Calculated properties

When Ge2N2O (Cmc21, No. 36) (+1% (001) biaxial strain, out-of-plane dimension fixed) is calculated with PBE0@PBE, the calculated smallest direct gap is 4.965 eV.

When MgZn3O4 (R3m, No. 160) is calculated with r2SCAN0, the calculated smallest direct gap is 3.844 eV. Measurements on Mg0.25Zn0.75O (alloy, wurtzite, P63mc) find a band gap of 3.8 eV (film, 300 K, optical absorption).

We ran B3LYP on h-BN (external pressure of 3 GPa) and found that its calculated smallest direct gap is 5.042 eV. Experiment gives BN (hexagonal (layered), P63/mmc) a smallest direct gap of 6.42 eV (film, 300 K, photocurrent excitation spectroscopy).

We ran DFT-r2SCAN on trigonal K3NaCr2O8 (external pressure of 1.5 GPa) and found that its calculated smallest direct gap is 3.107 eV.